Simulation summary

- β-mercury sulfide, Bi dopant on a S site, site fraction 1/16: HSE calculated largest energy gap near the Fermi level 0.284 eV, calculated occupied-unoccupied gap 0.000 eV [experiment: HgS (F-43m): optical gap 0.54 eV (film, absorption edge from transmission and reflection)]
- Ba2LaNbO6 (C2/m, No. 12): GW (G₀W₀@HSE06) calculated largest energy gap near the Fermi level 4.862 eV, calculated occupied-unoccupied gap 4.862 eV